{"formula": "Co2WN3", "sg": "Cm, #8", "xc": "r2SCAN", "cell volume per atom [Å3/atom]": 11}
{"formula": "Ba4Nb3F23", "sg": "Cc", "xc": "r2SCAN", "cell volume per atom [Å3/atom]": 15}
{"formula": "Cd2P5", "sg": "F-43m, #216", "xc": "r2SCAN", "cell volume per atom [Å3/atom]": 22}
{"formula": "Y4Rh2N", "sg": "Fd-3m, #227", "xc": "r2SCAN", "cell volume per atom [Å3/atom]": 20}
{"formula": "CuPt3O4", "sg": "Pm-3n, #223", "xc": "r2SCAN", "cell volume per atom [Å3/atom]": 12}
{"formula": "AlMoO3", "sg": "P21/m, #11", "xc": "r²SCAN+U", "cell volume per atom [Å3/atom]": 12}
{"formula": "Hf2Ti9SbO24", "sg": "P1", "xc": "HSE06", "cell volume per atom [Å3/atom]": 11}
{"formula": "WSb2O6", "sg": "P21/c, #14", "xc": "r2SCAN", "cell volume per atom [Å3/atom]": 14, "expt.": "WSb2O6 (P-1): volume 14.04 Å³/atom (295 K, diffraction)"}
{"formula": "Mo4SiB4", "sg": "C2, #5", "case": "NM calculation", "xc": "r2SCAN", "cell volume per atom [Å3/atom]": 10}
{"formula": "ordered Hf0.25Ti0.75N", "sg": "P63/mmc, #194", "xc": "r2SCAN", "cell volume per atom [Å3/atom]": 10}
{"formula": "KCo3O6", "sg": "Pmm2, #25", "xc": "r2SCAN", "cell volume per atom [Å3/atom]": 13}
{"formula": "SrRuO3 (SRO)", "sg": "C2/c, #15", "xc": "r2SCAN", "cell volume per atom [Å3/atom]": 12, "expt.": "SrRuO3 (Pnma): volume 12.08 Å³/atom (diffraction)"}